Simulation summary

Cu2CdSnTe4 (space group I-42m)
functional: PBEsol
cell volume per atom: 29.4 Å³/atom

Li3AgCl4 (space group R3m), +1% (0001) biaxial strain
functional: SevenNet-l3i5 (machine-learned potential)
cell volume per atom: 23.0 Å³/atom

Ti2Ru4NiAl3 (space group P4mm)
functional: r2SCAN
cell volume per atom: 13.5 Å³/atom

Tl2PdCl3Br (space group Amm2)
functional: r2SCAN
cell volume per atom: 31.8 Å³/atom

GeSi5C5Sn (space group P3m1)
functional: PET-MAD-S 1.6 (machine-learned potential)
cell volume per atom: 12.7 Å³/atom

CaCo2Si2N (space group I4/mmm)
functional: PBEsol
cell volume per atom: 13.4 Å³/atom

SrNi2As2 (space group I4/mmm), -1.5% (100) biaxial strain
functional: PBEsol
cell volume per atom: 16.7 Å³/atom

Cd5ZnSeS3Te2 (space group Cm)
functional: PET-MAD-S 1.6+D3(BJ) (machine-learned potential)
cell volume per atom: 27.4 Å³/atom

RbLiCdTe2 (space group I-4m2)
functional: optPBE-vdW
cell volume per atom: 33.2 Å³/atom

Zn2GeTe4 (space group I-42m), +1.5% strain applied along the [100] axis
functional: MACE-MPA-0+D3(BJ) (machine-learned potential)
cell volume per atom: 29.8 Å³/atom

KRb3Sr4Bi2As2 (space group Imm2)
functional: r2SCAN
cell volume per atom: 43.7 Å³/atom

ScBiSb2Te6 (space group R3m)
functional: SCAN+rVV10
cell volume per atom: 32.3 Å³/atom

TaSi (space group I41md)
functional: r2SCAN
cell volume per atom: 16.9 Å³/atom

TiTe (space group Pnma)
functional: HSE06
cell volume per atom: 21.1 Å³/atom
measured: TiTe (P63/mmc): volume 20.34 Å³/atom (diffraction)

ordered Sc0.5Ga0.5N (space group P4/nmm)
functional: SOGGA11
cell volume per atom: 10.5 Å³/atom

ZrRu2In (space group Fm-3m)
functional: LDA
cell volume per atom: 16.1 Å³/atom

Y2In2Se (space group R-3m)
functional: PET-OMat-S (machine-learned potential)
cell volume per atom: 26.3 Å³/atom

ordered Hf0.5Zr0.5Cu (space group P4mm)
functional: optB88-vdW
cell volume per atom: 17.2 Å³/atom

Y3InS6 (space group R3)
functional: r2SCAN+rVV10+SOC
cell volume per atom: 24.4 Å³/atom

SnSi3CGe3 (space group Pmm2)
functional: HSE06
cell volume per atom: 19.7 Å³/atom

Sc3PtGa3Si2 (space group P-62m)
functional: r2SCAN
cell volume per atom: 16.9 Å³/atom

VRuCoSi3 (space group R3m), +2% (0001) biaxial strain
functional: PBEsol
remark: doubtful: two programs disagree under PBEsol
cell volume per atom: 14.0 Å³/atom

TaCdI4 (space group C2/m)
functional: rVV10
remark: doubtful: two programs disagree under rVV10
cell volume per atom: 35.5 Å³/atom

AgSF6 (space group Fm-3m)
functional: MS1
cell volume per atom: 17.1 Å³/atom

Li2SrGeS4 (space group I-42m)
functional: LDA
cell volume per atom: 19.8 Å³/atom
measured: volume 20.73 Å³/atom (293 K, diffraction)

Zr2Ta2SiGe (space group Imma)
functional: HISS
cell volume per atom: 18.2 Å³/atom

MoHgInF6 (space group P312)
functional: HISS
cell volume per atom: 23.4 Å³/atom

PdNi2InSb (space group P3m1), at 5 GPa
functional: MACE-MPA-0 (machine-learned potential)
cell volume per atom: 16.2 Å³/atom

BaGeAs (space group P-6m2)
functional: PBEsol+D3(BJ)
cell volume per atom: 26.7 Å³/atom

MgHfPtZn (space group F-43m)
functional: LAK
cell volume per atom: 17.3 Å³/atom

ordered Sn0.2Ge0.8S0.2Se0.8 (space group R3m), -2% strain applied along the [0001] axis
functional: SG4
remark: doubtful: it relaxed to a cell whose proportions differ from the given one's by over 8%
cell volume per atom: 21.6 Å³/atom

K2GaScO4 (space group P2/m)
functional: PBEsol
cell volume per atom: 12.8 Å³/atom